Calculated properties

| formula | space group | system | experiment | theory | remark | result |
|---|---|---|---|---|---|---|
| Pt5Al | #12 | (110) face, 10.9 Å thin film | - | HISS | doubtful: it includes the strain energy of another functional's geometry | surface energy γ 1.98 J/m² |
| CaCo2B2N | I4/mmm | (100) surface, 6.9 Å film | - | r2SCAN | doubtful | electron spin polarization in an energy window around EF -6.41 % |
| Ir (iridium) | #194 | (0001) face, 4.4 Å thin film | - | HSE06 | - | near-Fermi-level density of states (DOS, window half-width ≈ 0.2 eV) 0.968 states/eV per atom |
| CrFe2Al | #123 | W on the Cr site (WCr), substitution level 1/8 | - | PBEsol | - | substitution energy -0.11 eV |
| Re3CdGe2 | #191 | - | - | HSE06 | - | elastic stiffness constant C33 350.7 GPa; elastic stiffness constant C44 59.49 GPa; Poisson's ratio (Voigt–Reuss–Hill average) 0.304; aggregate compressional wave velocity VP 5.067 km s⁻¹; transverse wave speed cT in a polycrystalline solid 2.689 km s⁻¹; θD from the mean sound velocity 343.0 K |
| SbSe2 | C2/m | sheet, 2 layers | - | r2SCAN+D3(BJ) | - | electron affinity 4.09 eV |
| orthorhombic lanthanum yttrium oxide | - | (100) face, 6.0 Å thin film | - | MACE-MPA-0 (machine-learned potential) | - | surface energy γ 0.93 J/m² |
| Ag2S | P212121 | - | Ag2S (P21/c): volume 18.90 Å³/atom (diffraction) | PBEsol | - | cell volume per atom 17.4 Å³ per atom |
| Sr2TeBr2 | #164 | neutral Br monovacancy (VBr), cell size N_atoms = 30 | - | B3PW91 | - | theoretical maximum gap around the Fermi energy 2.469 eV; theoretical HOMO-LUMO gap 1.490 eV; total spin moment ms of the cell 1 μ_B; largest local spin magnetic moment μ_spin 0.037 μ_B |
| PbCd3Se2Te2 | #8 | As on the Te site (AsTe) (next to 4 Cd), substitution level 1/8 | - | r2SCAN | doubtful | total spin moment ms of the cell 0.333 μ_B; largest local spin magnetic moment μ_spin 0.032 μ_B |
| PbCd5S3Se3 | #8 | neutral Se monovacancy (VSe) (site 3 of 3), cell size N_atoms = 36 | - | r2SCAN0 | - | theoretical maximum gap around the Fermi energy 2.613 eV; theoretical HOMO-LUMO gap 2.613 eV |
| MnAl (manganese aluminum) | #221 | (110) face, 10.3 Å thin film | - | mBEEF | doubtful: it includes the strain energy of another functional's geometry | surface energy γ 1.43 J/m² |
| Mg5STe4 | #119 | (100) face, 9.0 Å thin film | - | PBEsol | doubtful: the cells may differ in a second way, such as a distortion that only some of them made, so their differences needn't come from the stated change | ionization energy 5.80 eV |
| Ba2YS3 | #12 | (010) face, 18.9 Å thin film | - | SG4 | doubtful: it includes the strain energy of another functional's geometry | surface energy γ 0.91 J/m² |
| BaPt2Zn2 | #139 | (100) face, 10.8 Å thin film | - | HSE06 | doubtful | near-Fermi-level density of states (DOS, window half-width ≈ 0.2 eV) 0.228 states/eV per atom |
| YAsO | Imm2 | (100) surface, 9.8 Å film | - | LDA | doubtful: the cell's symmetry or starting geometry may have kept it from a lower structure | near-Fermi-level density of states (DOS, window half-width ≈ 0.2 eV) 0.372 states/eV per atom |